Computed values

crystal & symmetry & case & functional & remark & electron affinity (EA) [eV] & lab value \\
\hline
tin(II) iodide & C2/m & 2D slab, 2 layers & rVV10 & - & 4.1 & - \\
barium zincate & Pna2$_1$ & (010) facet, 3.7 Å film & HSE12 & - & 0.9 & - \\
InGa$_4$P$_5$ & R3m & (11-20) facet, 5.9 Å film & LDA & - & 5.0 & - \\
HfTiPt$_2$Se$_8$ & C2 & 2D slab, 2 layers & HISS & doubtful: the k-points may have missed a band edge, or a crossing of bands & 4.6 & - \\
MgZn$_4$S$_4$Te & R3m & (11-20) facet, 5.9 Å film & PBEsol & - & 3.4 & - \\
Li2NiO2 & P-3m1 & (0001) surface, 9.9 Å film & HSE12s & - & 0.9 & - \\
Ga$_2$PAs & - & (010) thin film, about 14 Å thick ({11-20} on the underlying hexagonal axes), with N for the outermost As & PBEsol & - & 4.2 & - \\
Sr$_2$AlGeP & P2$_1$/m & (010) facet, 12.7 Å film & r2SCAN & - & 2.8 & - \\
GaSF & - & Sn substituting for Ga in a sheet, 1 in 12 & BLYP & doubtful & 5.7 & - \\
bismuth niobate & C2/c & (010) facet, 16.8 Å film & r²SCAN+D3(BJ)-ATM & - & 4.7 & - \\
Cs$_2$MgBr$_4$ & I4/mmm & (100) facet, 13.4 Å film & r²SCAN+SOC & - & 1.7 & - \\
Ga$_3$Al$_2$P$_2$Sb$_3$ & R3m & (11-20) facet, 8.3 Å film & HSE06 & - & 3.9 & - \\
PtNi$_2$Ag$_3$O$_6$ & C2/m & (010) facet, 4.5 Å film & HSE06 & doubtful & 5.2 & - \\
potassium ditungstate & P2$_1$/c & (010) facet, 13.7 Å film & PBEsol & - & 3.4 & - \\
PdSnSe$_4$ & P2/m & 2D slab, 2 layers & TM & - & 5.1 & - \\
tungsten ditelluride & P-6m2 & 2D slab, 1 layer & r2SCAN & - & 3.7 & - \\
Sn$_3$GeSSe$_7$ & Cm & 2D slab, 2 layers & HISS & doubtful & 5.3 & - \\
HfWO4 & I41md & (110) surface, 4.8 Å film & r2SCAN & - & 4.2 & - \\
Sr$_2$GaSbP & P2$_1$/m & (010) facet, 8.8 Å film & PBEsol & - & 3.2 & - \\
molybdenum ditelluride & P6$_3$mc & 2D slab, 1 layer & r2SCAN & - & 3.9 & MoTe2 (P63/mmc): electron affinity = 4.14 eV (film, 5.6 nm, UPS valence edge combined with the Tauc gap) \\
Fr$_5$Br$_2$I$_3$ & C2/m & (110) facet, 15.2 Å film & r2SCAN & - & 1.5 & - \\
CsAcS$_2$ & R-3m & (11-20) facet, 11.1 Å film & HSEsol & - & 1.5 & - \\
HfZrSSe$_3$ & Cm & 2D slab, 3 layers & r²SCAN+D3(BJ) & doubtful & 5.2 & - \\
Ca$_2$HfO$_4$ & Pbam & (100) facet, 14.2 Å film & vdW-DF-C09 & - & 3.0 & - \\